First-principles data

Measurements on PbSe (Fm-3m) find a bulk modulus of 47.9 GPa (rock salt, 298 K, high-pressure neutron powder diffraction).
Q: What does DFT (LDA) give for B1 lead(II) selenide?
A: The bulk modulus is 60 GPa.

Q: What does DFT-r2SCAN give for rhombohedral BiTiO₃ (R3̄c) (remark: doubtful: it includes the strain energy of another functional's geometry)?
A: The formation energy is -2.21 eV/atom.